Simulation summary

1. SO₃ in No. 14, under uniaxial strain of -2% in the [001] direction: rev-vdW-DF2 calculated smallest direct gap 5.102 eV
2. AgAlSiSe₄ in No. 82: AM05 volume 24 Å³ per atom
3. PuRh₃ in No. 221: r2SCAN meta-GGA mean Fermi velocity 1.727 10⁵ m/s
4. Hf₂Zr₂C₃O in No. 166, under 15 GPa pressure: HSE06 hybrid DFT bulk modulus 292 GPa
5. Ni3ZnO7 in R-3: DFT (PBEsol) electron effective mass 1.68 electron masses
6. TlMgBiI6 in P312: MACE-MPA-0 (machine-learned potential) volume 46 Å³ per atom
7. Cu₂CoSnS₄ in No. 42, under uniaxial strain of -2% in the [010] direction: DFT (PBEsol) longest distance from S to its first shell of neighbours 2.472 Å, mean transverse strain 0.680 %
8. C2H8N4O3 in P21/c, at 2 GPa: r2SCAN+D4 volume 8 Å³ per atom; vs experimental value: C2H8N4O3 (P21/c) at ambient pressure: volume = 8.65 Å³/atom (293 K, diffraction)
9. WSn2S4Se2 in P1, Cm order: r2SCAN+rVV10 density 5.602 g/cm³, mean distance to the nearest neighbour 2.486 Å
10. LaSiO in No. 166: GW (G0W0 from r2SCAN) calculated band gap 1.0 eV
11. MoSSe in No. 8: PET-MAD-S 1.6+D3(BJ) (machine-learned potential) volume 19 Å³ per atom
12. CdPb₄S₄Se in No. 160, at the lattice parameters of MgPb₄S₄Se: r2SCAN meta-GGA electron effective mass 0.27 electron masses
13. Au₈SF₆ in No. 148: r2SCAN meta-GGA (remark: doubtful) mean distance to the nearest neighbour 2.170 Å, lattice constant c 9.856 Å
14. BaCa3S4 in Cmmm, P2/m order: vdW-DF3-opt2 (remark: doubtful: it includes the strain energy of another functional's geometry) energy relative to the Cmmm order -0.004 meV/atom
15. Y₄Hf₃Zr₃O₁₈ in No. 8: r2SCAN+rVV10 (remark: doubtful: it includes the strain energy of another functional's geometry) formation energy -3.8 eV per atom
16. Ag₂NiSnS₄ in No. 82: DFT (PBEsol) magnetic moment 0.0 μB per atom
17. Al₃P₂As in No. 12, Immm ordering: HSE03 calculated band gap 0.0 eV
18. ZnSn₂O₅ in No. 15: evGW0@PBEsol calculated smallest direct gap 2.985 eV
19. C₆H₁₈BGaO in No. 14, under 1 GPa pressure: revPBE0 calculated smallest direct gap 7.936 eV
20. Kr in No. 225, under 6 GPa pressure: PBEsol+D3 volume 29 Å³ per atom
21. Y₂Ru₃Ag in No. 166: r2SCAN meta-GGA density of states within about 0.2 eV of the Fermi level 1.045 states/eV per atom
22. Ti₄AuC₂As in No. 187: vdW-DF-cx calculated band gap 0.0 eV
23. MgCd3S3Te in P3m1: PET-OMat-S (machine-learned potential) shear modulus (Hill average) 16.16 GPa, Young's modulus (Hill average) 43.45 GPa, elastic constant C11 69.20 GPa, elastic constant C12 37.80 GPa, elastic constant C13 31.92 GPa, elastic constant C33 77.28 GPa
24. CaScCu2Ge2 in P-3m1: r2SCAN meta-GGA volume 18 Å³ per atom